ordered AlAs<sub>0.5</sub>Sb<sub>0.5</sub> (P3m1, trigonal), under uniaxial strain of +2% in the [1-100] direction / PBE+D3 / m<sub>e</sub>*: 0.20 m0
calcite-type VBO<sub>3</sub> (R-3c, rhombohedral), biaxial ε<sub>∥</sub> = -1%, (0001) plane / MACE-MPA-0 (machine-learned potential) / volume: 9 Å3/atom [experiment: unstrained VBO3 (R-3c): volume = 8.64 Å³/atom (diffraction)]
BaTe<sub>3</sub> (P-42<sub>1</sub>m, tetragonal), under uniaxial strain of +1.2% in the [100] direction / GGA-PBEsol / energy relative to the unstrained structure: 0.422 meV per atom / uniaxial tensile stress (negative in compression): 0.339 GPa
ordered Ta<sub>0.25</sub>Nb<sub>0.75</sub>P (P1, triclinic), C2 ordered phase / GGA-PBEsol / volume: 16 Å3/atom
Heusler TiFe2Sn (Fm-3m), -1.6% biaxial strain in the (001) plane / GGA-PBEsol (remark: without LO-TO splitting) / highest Γ-point phonon frequency: 287 1/cm
SnSe2, sheet, -1.2% biaxial strain in its plane / revPBE / energy relative to the unstrained structure: 3.132 meV per atom / mean in-plane stress (σ<sub>xx</sub> + σ<sub>yy</sub>)/2 (negative in compression): -0.902 N/m
ordered Si<sub>0.5</sub>Ge<sub>0.5</sub> (Pmm2, orthorhombic) / PBE+SOC / formation energy from the elements: 0.0 eV per atom
ordered HfGa<sub>0.5</sub>Al<sub>0.5</sub> (Cmmm, orthorhombic), biaxial ε<sub>∥</sub> = +2%, (010) plane / DFT-LDA (remark: doubtful) / ⟨v<sub>F</sub>⟩: 4.331 10⁵ m/s
Li<sub>4</sub>GeO<sub>4</sub> (P-1, triclinic) / MACE-MPA-0 (machine-learned potential) / compression modulus: 73 GPa
BeCd4Zn3S8 (Pm) / DFT-LDA / m<sub>e</sub>*: 0.17 m0
Li<sub>2</sub>W<sub>2</sub>O<sub>7</sub> (P-1, triclinic), biaxial ε<sub>∥</sub> = -1%, (001) plane / r2SCAN meta-GGA / lattice constant a: 5.023 angstrom / unit-cell parameter b: 6.973 angstrom / unit-cell edge length c: 8.419 angstrom / crystallographic density D<sub>x</sub>: 6.070 g/cm^3 / average nearest-neighbor distance: 1.830 angstrom / minimum first-shell distance around O: 1.738 angstrom [experiment: Li2W2O7 (P-1): a = 5.056, b = 7.05, c = 8.29 Å (single crystal, single-crystal X-ray diffraction, on the paper's own axes)]
WCr<sub>3</sub>O<sub>8</sub> (Cmmm, orthorhombic), biaxial ε<sub>∥</sub> = +1.6%, (001) plane / r2SCAN meta-GGA / magnetization M: 0.7 μB per atom
ordered Hf<sub>0.5</sub>Ti<sub>0.5</sub>O<sub>2</sub> (Pmn2<sub>1</sub>, orthorhombic), pressurized to 20 GPa / GGA-PBE / longest Hf–neighbour distance in the first coordination sphere: 2.040 angstrom / change in cell volume: -8.407 %
KLaNbRuO<sub>6</sub> (F-43m, cubic) / GGA-PBEsol / crystallographic density D<sub>x</sub>: 6.339 g/cm^3 / average nearest-neighbor distance: 2.131 angstrom / lattice constant a: 7.886 angstrom / average of the 6 shortest interatomic distances from the Nb site: 1.966 angstrom
Mg<sub>5</sub>ZnO<sub>6</sub> (Cmmm, orthorhombic), pressurized to 2.5 GPa / optB88-vdW / m<sub>e</sub>*: 0.32 m0
SiO<sub>2</sub> (P6<sub>3</sub>22, hexagonal), biaxial ε<sub>∥</sub> = -1.2%, (0001) plane / SevenNet-0+D3(BJ) (machine-learned potential) / volume: 15 Å3/atom [experiment: unstrained SiO2 (P3221): volume = 12.56 Å³/atom (diffraction)]
Mg<sub>4</sub>Sb<sub>2</sub>O<sub>9</sub> (P-3c1, trigonal) / GGA-PBEsol (remark: doubtful: it includes the strain energy of another functional's geometry) / formation energy from the elements: -2.3 eV per atom
Ba2FeTaO6 (P4/mmm) / GGA-PBEsol / volume: 13 Å3/atom
ordered InP<sub>0.5</sub>Sb<sub>0.5</sub> (R3m, rhombohedral), +2.4% [1-100] uniaxial strain, lateral dimensions fixed / GGA-PBE / theoretical band-gap energy: 0.0 eV
Sr<sub>3</sub>Mg<sub>3</sub>N<sub>4</sub> (P2/m, monoclinic) / GGA-PBEsol / theoretical band-gap energy: 0.0 eV
InScNP (P3m1, trigonal) / GGA-PBE / lattice constant a: 3.836 angstrom / unit-cell edge length c: 6.230 angstrom / crystallographic density D<sub>x</sub>: 4.283 g/cm^3 / average nearest-neighbor distance: 2.282 angstrom / minimum first-shell distance around N: 2.213 angstrom / longest N–neighbour distance in the first coordination sphere: 2.236 angstrom
ordered Mg<sub>0.5</sub>Zn<sub>0.5</sub>Te (P-4m2, tetragonal) / PET-MAD-S 1.6+D3(BJ) (machine-learned potential) (remark: without LO-TO splitting) / highest Γ-point phonon frequency: 284 1/cm
ordered Ta<sub>0.2</sub>Nb<sub>0.8</sub>N (Cm, monoclinic), biaxial ε<sub>∥</sub> = -3%, (001) plane / r2SCAN meta-GGA / lattice constant a: 12.22 angstrom / unit-cell parameter b: 2.862 angstrom / unit-cell edge length c: 5.977 angstrom / crystallographic density D<sub>x</sub>: 9.932 g/cm^3 / average nearest-neighbor distance: 2.168 angstrom / minimum first-shell distance around Nb: 2.168 angstrom
Ba<sub>2</sub>TiSnO<sub>6</sub> (P4/mmm, tetragonal), pressurized to 12 GPa / DFT-LDA / theoretical band-gap energy: 1.9 eV